DFT results

Task: estimate the PBE+D3(BJ) result for Na$_5$PH$_2$ (P4/mmm, #123) (remark: without LO-TO splitting).
Answer: top zone-centre optical mode 759 cm-1

Q: What does SevenNet-0 (machine-learned potential) give for CaPd$_5$ (P6/mmm, #191) (-0.8% biaxial strain in the (0001) plane) (remark: without LO-TO splitting)?
A: The top zone-centre optical mode is 262 cm-1.

Q: What does PET-MAD-S 1.6 (machine-learned potential) give for GeSi7 (Cm) (at 2 GPa)?
A: The lowest ω$_{opt}$(Γ) (< 0 if imaginary) is 100.4 cm-1.

Task: estimate the PBEsol result for ScAg$_3$C (Pm$\bar{3}$m, #221).
Answer: E$_f$ 0.6 eV/atom

Task: estimate the CHGNet 0.3.0 (machine-learned potential) result for HfZrTi$_2$Se$_8$ (Pmm2, #25) (+2% biaxial strain in the (001) plane, other dimensions held).
Answer: E$_{strained}$ − E$_{unstrained}$ 6.598 meV/atom and average in-plane normal stress (+ tensile, − compressive) 2.070 GPa

Task: estimate the WC result for germanium(II) telluride (GeTe) (F$\bar{4}$3m, #216) (remark: doubtful: it includes the strain energy of another functional's geometry).
Answer: energy difference ΔE vs. the rock salt (B1) structure 342.2 meV/atom

Task: estimate the PBEsol result for Zr$_2$TaNbSi$_4$ (P2/m, #10) (-2% biaxial strain in the (100) plane).
Answer: D(E) averaged from about 0.2 eV below to about 0.2 eV above E$_F$ 0.541 states/eV per atom, E$_{strained}$ − E$_{unstrained}$ 5.215 meV/atom and average in-plane normal stress (+ tensile, − compressive) -2.563 GPa

Q: What does PBEsol give for cubic perovskite lead metastannate (remark: without LO-TO splitting)?
A: The top zone-centre optical mode is 677 cm-1.

Q: What does LAK give for MgZn$_2$S$_2$Se (P3m1, #156) (-3% biaxial strain in the (0001) plane)?
A: The volume per atom is 21 Å³ per atom.

Task: estimate the PET-MAD-S 1.6 (machine-learned potential) result for Rb$_4$GaVF$_{12}$ (P$\bar{3}$m1, #164) (-1.5% uniaxial strain along [0001]).
Answer: E$_{strained}$ − E$_{unstrained}$ 0.273 meV/atom and uniaxial stress (tension positive) -0.320 GPa

Task: estimate the PBEsol result for TiAl3O6 (R3).
Answer: magnetization M 0.1 μ_B/atom

Task: estimate the LDA result for AgCu2Sn (Amm2) (+1% biaxial strain in the (100) plane).
Answer: D(E) averaged from about 0.2 eV below to about 0.2 eV above E$_F$ 0.256 states/eV per atom

Task: estimate the PET-MAD-S 1.6 (machine-learned potential) result for Os$_4$Li$_3$Si$_3$ (C2/m, #12).
Answer: lowest ω$_{opt}$(Γ) (< 0 if imaginary) 92.86 cm-1

Task: estimate the SCAN result for BaCuB2O5 (C2).
Answer: magnetization M 0.1 μ_B/atom

Task: estimate the PBEsol result for Si$_5$C$_3$Ge$_2$ (I$\bar{4}$m2, #119).
Answer: D(E) averaged from about 0.2 eV below to about 0.2 eV above E$_F$ 0.220 states/eV per atom

Task: estimate the PBEsol result for Ti2Ru4PtAl3 (R3m).
Answer: D(E) averaged from about 0.2 eV below to about 0.2 eV above E$_F$ 0.347 states/eV per atom

Task: estimate the PBEsol result for magnesium hafnate (MgHfO$_3$) (Cmce, #64).
Answer: mass per unit volume 7.006 g/cm3, mean nearest-neighbour distance 2.054 Å, lattice parameter along the a axis 10.14 Å, b 9.185 Å, c 5.107 Å and average of the 4 shortest interatomic distances from the Hf site 2.067 Å

Q: What does MACE-MPA-0 (machine-learned potential) give for Hf$_3$Ni$_2$Si$_3$ (Cmcm, #63) (+2% biaxial strain in the (001) plane, other dimensions held)?
A: The E$_{strained}$ − E$_{unstrained}$ is 13.54 meV/atom and the average in-plane normal stress (+ tensile, − compressive) is 6.747 GPa.

Task: estimate the RPBE result for SrPtZn (Ima2) (remark: doubtful: it includes the strain energy of another functional's geometry).
Answer: E$_f$ -0.6 eV/atom

Q: What does PBE give for Sc3TaO7 (Cmmm)?
A: The harmonic mean of the directional hole effective masses is 0.714 mₑ.

Task: estimate the PET-OMAD-S (machine-learned potential) result for beryllium (Be) (P6$_3$/mmc, #194) (at 4 GPa).
Answer: volume per atom 8 Å³ per atom
When Be (P63/mmc) at ambient pressure is measured, the volume is 8.11 Å³/atom (diffraction).

Task: estimate the PBEsol result for cuprite red copper oxide (remark: without LO-TO splitting).
Answer: top zone-centre optical mode 669 cm-1
Measurements on it find a highest zone-centre phonon of 79 meV (Γ4- (Γ15-) mode).

Q: What does SevenNet-0+D3(BJ) (machine-learned potential) give for hafnium(IV) silicate (HfSiO$_4$) (F222, #22)?
A: The volume per atom is 19 Å³ per atom.
In the lab, HfSiO4 (I41/amd) shows a volume of 10.73 Å³/atom (diffraction).

Task: estimate the MS2 result for K$_2$SnGeCl$_6$ (Pm, #6).
Answer: conduction-band effective mass 1.74 mₑ